DFT results

Crystal  Symmetry  Functional  Vertex-corrected QSGW band gap [eV]  Vertex-corrected QSGW direct band gap [eV]  experiment
tetragonal Bi<sub>2</sub>O<sub>3</sub>  P-42<sub>1</sub>c  QSGW with the vertex  3.55  3.55  band gap = 2.58 eV (β, tetragonal)
monoclinic SiC<sub>2</sub>F<sub>8</sub>  C2  QSGW with the vertex  12.66  12.73  -
rhombohedral Al<sub>2</sub>(N<sub>3</sub>)<sub>3</sub>N  R-3m  QSGW with the vertex  5.47  5.47  -
rhombohedral Li<sub>2</sub>HfTeO<sub>6</sub>  R3  QSGW with the vertex  6.64  7.03  band gap = 3.98 eV (powder)